{"formula": "rhombohedral Cd3Ga2O6", "sg": "R3m", "xc": "DFT-PBEsol", "lattice constant a [angstrom]": 3.331, "length of lattice vector c [angstrom]": 45.44, "ρ [g/cc]": 6.534, "avg. NN distance rNN [angstrom]": 2.067, "shortest O nearest-neighbour distance [angstrom]": 1.923, "longest O–X distance (X = first-shell neighbor) [angstrom]": 2.207}
{"formula": "cubic ordered InSe0.75S0.25", "sg": "Pm-3m", "case": "ε_[111] = +1.5%, uniaxial", "xc": "DFT-PBEsol", "lattice constant a [angstrom]": 5.768, "ρ [g/cc]": 6.304, "avg. NN distance rNN [angstrom]": 2.884, "shortest S nearest-neighbour distance [angstrom]": 2.884, "longest S–X distance (X = first-shell neighbor) [angstrom]": 2.884, "strain averaged over the two transverse directions [%]": -0.629}
{"formula": "CaPbF4", "sg": "R-3m", "case": "+2% biaxial strain in the (0001) plane", "xc": "DFT-PBEsol", "lattice constant a [angstrom]": 4.091, "length of lattice vector c [angstrom]": 19.23, "ρ [g/cc]": 5.776, "avg. NN distance rNN [angstrom]": 2.392, "shortest Ca nearest-neighbour distance [angstrom]": 2.304, "longest Ca–X distance (X = first-shell neighbor) [angstrom]": 2.457}
{"formula": "ordered Hg0.5Zn0.5Cl2", "case": "nanosheet, in-plane uniaxial ε = +0.75%, ⊥ shortest lattice translation", "xc": "DFT-PBE", "lattice constant a [angstrom]": 3.797, "lattice constant b [angstrom]": 6.600, "avg. NN distance rNN [angstrom]": 2.521, "vertical height h between the lowest and highest atoms [angstrom]": 2.885, "shortest Zn nearest-neighbour distance [angstrom]": 2.446, "longest Zn–X distance (X = first-shell neighbor) [angstrom]": 2.559}
{"formula": "tetragonal NiCu2O4", "sg": "I4_1/a", "xc": "DFT-PBEsol", "lattice constant a [angstrom]": 5.130, "length of lattice vector c [angstrom]": 10.07, "ρ [g/cc]": 6.259, "avg. NN distance rNN [angstrom]": 1.847}
{"formula": "rhombohedral antimony", "sg": "R-3m", "xc": "DFT-PBEsol", "lattice constant a [angstrom]": 4.327, "length of lattice vector c [angstrom]": 11.04, "ρ [g/cc]": 6.779, "avg. NN distance rNN [angstrom]": 2.932, "shortest Sb nearest-neighbour distance [angstrom]": 2.932, "longest Sb–X distance (X = first-shell neighbor) [angstrom]": 3.292, "experimental value": "a = 4.307, c = 11.273 Å (rhombohedral, hexagonal axes), density = 6.68 g/cm³ (α)"}
{"formula": "orthorhombic ScSn2BiO6", "sg": "Imm2", "xc": "DFT-PBE", "lattice constant a [angstrom]": 5.983, "lattice constant b [angstrom]": 8.270, "length of lattice vector c [angstrom]": 6.250, "ρ [g/cc]": 6.309, "avg. NN distance rNN [angstrom]": 2.091, "shortest O nearest-neighbour distance [angstrom]": 1.968}
{"formula": "monoclinic ordered Zr0.75Ti0.25Si", "sg": "Pm", "xc": "DFT (r2SCAN)", "lattice constant a [angstrom]": 5.248, "lattice constant b [angstrom]": 3.754, "length of lattice vector c [angstrom]": 6.899, "ρ [g/cc]": 5.301, "avg. NN distance rNN [angstrom]": 2.571, "lattice angle β of the conventional cell [°]": 90.56}
{"formula": "CrMnGe", "sg": "Ima2", "xc": "DFT-PBE", "lattice constant a [angstrom]": 7.129, "lattice constant b [angstrom]": 10.77, "length of lattice vector c [angstrom]": 6.325}
{"formula": "Sn4Ge9Si3", "sg": "Cm", "case": "-2% biaxial strain in the (100) plane", "xc": "DFT-PBE", "lattice constant a [angstrom]": 28.54, "lattice constant b [angstrom]": 4.094, "length of lattice vector c [angstrom]": 7.110, "ρ [g/cc]": 5.002, "avg. NN distance rNN [angstrom]": 2.488, "shortest Sn nearest-neighbour distance [angstrom]": 2.570}
{"formula": "mohite (dicopper tin trisulfide)", "xc": "DFT-PBEsol", "lattice constant a [angstrom]": 6.605, "lattice constant b [angstrom]": 11.44, "length of lattice vector c [angstrom]": 6.631, "ρ [g/cc]": 4.817, "avg. NN distance rNN [angstrom]": 2.299, "lattice angle β of the conventional cell [°]": 109.7, "experimental value": "a = 6.653, b = 11.537, c = 6.665 Å (single crystal, single-crystal X-ray diffraction, on the paper's own axes), density = 4.708 g/cm³ (monoclinic, X-ray density)"}
{"formula": "WVS2Te2", "case": "nanosheet", "xc": "DFT-PBE", "lattice constant a [angstrom]": 3.388, "lattice constant b [angstrom]": 5.900, "avg. NN distance rNN [angstrom]": 2.490, "vertical height h between the lowest and highest atoms [angstrom]": 3.291, "shortest W nearest-neighbour distance [angstrom]": 2.391, "longest W–X distance (X = first-shell neighbor) [angstrom]": 2.417}
{"formula": "monoclinic ordered In0.5Ga0.5AlO3", "sg": "Cm", "case": "(001)-plane biaxial strain: -0.5%", "xc": "DFT-PBE", "lattice constant a [angstrom]": 12.43, "lattice constant b [angstrom]": 3.069, "length of lattice vector c [angstrom]": 5.975, "ρ [g/cc]": 5.008, "avg. NN distance rNN [angstrom]": 1.872, "shortest Ga nearest-neighbour distance [angstrom]": 1.936}
{"formula": "hexagonal TiPBr", "sg": "P-6m2", "case": "(0001)-plane biaxial strain: -1.5%", "xc": "rVV10", "lattice constant a [angstrom]": 3.629, "ρ [g/cc]": 3.834, "avg. NN distance rNN [angstrom]": 2.531, "shortest Br nearest-neighbour distance [angstrom]": 2.682, "longest Br–X distance (X = first-shell neighbor) [angstrom]": 2.682, "ε⊥ (normal to the (0001) plane) [%]": 0.562}
{"formula": "hexagonal LuFe6Ge6", "sg": "P6/mmm", "xc": "DFT-PBE", "lattice constant a [angstrom]": 5.076, "length of lattice vector c [angstrom]": 8.113, "experimental value": "a = 5.097, c = 8.083 Å (powder X-ray diffraction)"}
{"formula": "hexagonal ScInO3", "sg": "P6_3/mmc", "case": "at 9 GPa", "xc": "DFT-PBE", "lattice constant a [angstrom]": 3.472, "length of lattice vector c [angstrom]": 12.10, "ρ [g/cc]": 5.461, "avg. NN distance rNN [angstrom]": 2.094, "avg. NN distance at the In site (5 neighbors) [angstrom]": 2.056}
{"formula": "orthorhombic gold(III) oxide", "sg": "Fdd2", "case": "ε_[001] = +2.4%, uniaxial", "xc": "DFT-PBEsol", "lattice constant a [angstrom]": 10.39, "lattice constant b [angstrom]": 12.75, "length of lattice vector c [angstrom]": 4.003, "ρ [g/cc]": 11.07, "avg. NN distance rNN [angstrom]": 1.979, "shortest Au nearest-neighbour distance [angstrom]": 1.960, "experimental value": "Au2O3 (Fdd2): a = 10.52, b = 12.827, c = 3.838 Å (diffraction, on the paper's own axes); unstrained Au2O3 (Fdd2): density = 11.33 g/cm³"}
{"formula": "orthorhombic AuBiCl4", "sg": "Cmmm", "case": "at 3 GPa", "xc": "PBE+D3(BJ)", "lattice constant a [angstrom]": 8.684, "lattice constant b [angstrom]": 9.203, "length of lattice vector c [angstrom]": 3.963, "ρ [g/cc]": 5.744, "avg. NN distance rNN [angstrom]": 2.648, "shortest Au nearest-neighbour distance [angstrom]": 2.599}
{"formula": "cubic iron", "sg": "Fm-3m", "case": "FM", "xc": "DFT-PBEsol", "lattice constant a [angstrom]": 3.421, "ρ [g/cc]": 9.261, "avg. NN distance rNN [angstrom]": 2.419, "experimental value": "Fe (Im-3m): density = 7.874 g/cm³ (at STP); Fe (fcc, Fm-3m): a = 3.59 Å (metastable fcc phase)"}
{"formula": "ScGaAl2N4", "sg": "Pm", "xc": "DFT-PBEsol", "lattice constant a [angstrom]": 5.142, "lattice constant b [angstrom]": 3.220, "length of lattice vector c [angstrom]": 5.598, "ρ [g/cc]": 4.025, "avg. NN distance rNN [angstrom]": 1.919, "lattice angle β of the conventional cell [°]": 90.18}
{"formula": "trigonal PbSiGe2", "sg": "P3m1", "xc": "DFT-PBEsol", "lattice constant a [angstrom]": 4.141, "length of lattice vector c [angstrom]": 13.94, "ρ [g/cc]": 6.104, "avg. NN distance rNN [angstrom]": 2.498, "shortest Si nearest-neighbour distance [angstrom]": 2.396, "longest Si–X distance (X = first-shell neighbor) [angstrom]": 2.678}
{"formula": "cubic Ba3NP", "sg": "Pm-3m", "xc": "DFT-PBEsol", "lattice constant a [angstrom]": 5.363, "ρ [g/cc]": 4.919, "avg. NN distance rNN [angstrom]": 2.904}
{"formula": "orthorhombic Sr2CoTl2O6", "sg": "Cmce", "xc": "PBE+U", "lattice constant a [angstrom]": 5.391, "lattice constant b [angstrom]": 22.49, "length of lattice vector c [angstrom]": 5.478}
{"formula": "cubic thallium fluoride", "sg": "Fm-3m", "xc": "DFT-PBEsol", "lattice constant a [angstrom]": 5.518, "ρ [g/cc]": 8.832, "avg. NN distance rNN [angstrom]": 2.759, "experimental value": "TlF (Pbcm): density = 8.23 g/cm³ (277 K)"}